DFT results

## C14H14N4Se6 in P-1
SOGGA results
remark: doubtful: it includes the strain energy of another functional's geometry
formation energy: 0.06 eV per atom

## nickel orthosilicate spinel, at 20 GPa
GGA-PBEsol results
atomic volume: 8.5 Å³/atom
experimental value: Ni2SiO4 (Fd-3m) at ambient pressure: volume = 9.30 Å³/atom (296 K, diffraction)

## Cu9AuSn2 in P4/mmm, no. 123
GGA-PBEsol results
atomic volume: 13.5 Å³/atom

## Sc2Rh4TlAl in P4/mmm, no. 123
vdW-DF3-opt1 results
atomic volume: 15.6 Å³/atom

## alpha-Ta3Ge, biaxially strained by -1.5% in the (001) plane
PET-OMAD-S (machine-learned potential) results
atomic volume: 16.7 Å³/atom

## Sr2SiPtO6 in I4/m, no. 87
SevenNet-l3i5+D3(BJ) (machine-learned potential) results
compression modulus: 183 GPa

## AlSe, sheet, +2% biaxial strain in its plane
GGA-PBEsol results
valence band maximum below the vacuum level: 5.81 eV

## LaAu2Cd2 in I4/mmm, no. 139
GGA-PBEsol results
formation energy: -0.53 eV per atom

## Mn4Co3Ni in Amm2, no. 38
r2SCAN meta-GGA results
remark: doubtful: a missing or small moment may come from starting with too little spin, or none; without LO-TO splitting
highest optical phonon frequency at Γ: 345 cm-1

## MoAu3 in R-3m, no. 166
AM05 results
average Fermi velocity: 5.264 10⁵ m/s

## V5Se2 in I4/mmm, no. 139, [100], [001] shear strain component = +4.5%
r2SCAN meta-GGA results
density of states within about 0.2 eV of the Fermi energy: 0.805 states/eV per atom

## orthorhombic perovskite strontium zirconate in Pnma, no. 62, biaxially strained by +3% in the (100) plane
rigid-ion Morse (force field) results
atomic volume: 14.5 Å³/atom
experimental value: unstrained SrZrO3 (Pnma): volume = 13.79 Å³/atom (diffraction)